tetragonal ordered GaP0.4As0.4Sb0.2 (space group I-4m2, no. 119) by DFT (PBE) → average volume per atom 23.9 Å³/atom
hexagonal ordered Mo0.5W0.5SSe (space group P-6m2, no. 187) by PBE+D3(BJ) → D_calc 7.496 g/cc, average distance from each atom to its closest neighbor 2.468 Å, lattice parameter a 3.211 Å, lattice parameter c 12.45 Å, average nearest-neighbor distance at the 6-coordinate Mo site 2.515 Å
cubic manganese(II) orthosilicate (Mn2SiO4) (space group Fd-3m, no. 227) by DFT (PBEsol) (remark: not the ground state) → average volume per atom 10.5 Å³/atom [experiment: Mn2SiO4 (Pnma): volume = 11.62 Å³/atom (diffraction)]
rhombohedral ZrSi5C4Ge2 (space group R3, no. 146) by MACE-MPA-0 (machine-learned potential) → average volume per atom 14.0 Å³/atom
Cs2LiLuCl6 (space group R-3m), +2.4% uniaxial strain along [11-20] by DFT-LDA → electron effective mass 1.18 mₑ
orthorhombic W2CoPt (space group Pmm2, no. 25) by DFT (PBEsol) → average volume per atom 14.0 Å³/atom
orthorhombic germanium(II) fluoride (GeF2) (space group P2_12_12_1, no. 19) by rev-vdW-DF2 → lattice parameter a 4.576 Å, b-axis length 5.187 Å, lattice parameter c 7.954 Å, D_calc 3.892 g/cc, average distance from each atom to its closest neighbor 1.908 Å [experiment: a = 4.682, b = 5.158, c = 8.312 Å (diffraction, on the paper's own axes), density = 3.64 g/cm³ (orthorhombic, 298 K)]
trigonal CSi2 (space group P-3m1, no. 164) by DFT (PBEsol) → D_calc 2.515 g/cc, average distance from each atom to its closest neighbor 1.999 Å, lattice parameter a 3.491 Å, lattice parameter c 8.529 Å, average nearest-neighbor distance at the 4-coordinate C site 2.014 Å
hexagonal GaBNP (space group P-6m2, no. 187), +2.4% (0001) biaxial strain by PBE+D3(BJ) → ε_⊥ (normal to the (0001) plane) -0.122 %
rhombohedral ordered RuSn0.25Si0.75 (space group R3, no. 146) by PET-OMAD-S (machine-learned potential) → bulk modulus B 193 GPa
CdHg2Zn3Te6 (space group Cm) by DFT (PBEsol) → average volume per atom 31.1 Å³/atom
titania (anatase), uniaxial [001] strain of -2.25% by HSE06 hybrid DFT → calculated minimum direct band gap 3.800 eV [experiment: unstrained TiO2 (anatase, I41/amd): smallest direct gap = 3.98 eV (experiment quoted from earlier work)]
tetragonal Ni3AgIn2 (space group I4mm, no. 107) by SevenNet-0 (machine-learned potential) → ΔE_f 0.02 eV atom⁻¹
rock-salt CdS (space group Fm-3m), +3% biaxial strain in the (001) plane by r2SCAN meta-GGA → min. optical phonon freq. at Γ (imag. as negative) 65.82 cm⁻¹
CuAu-ordered GaAlN2 (space group P-4m2) by HSE06 hybrid DFT → calculated minimum direct band gap 3.945 eV
tetragonal AgGa2 (space group I4/mmm, no. 139) by DFT (PBEsol) → D_calc 8.023 g/cc, average distance from each atom to its closest neighbor 2.862 Å, lattice parameter a 2.902 Å, lattice parameter c 12.15 Å, average nearest-neighbor distance at the 12-coordinate Ga site 2.897 Å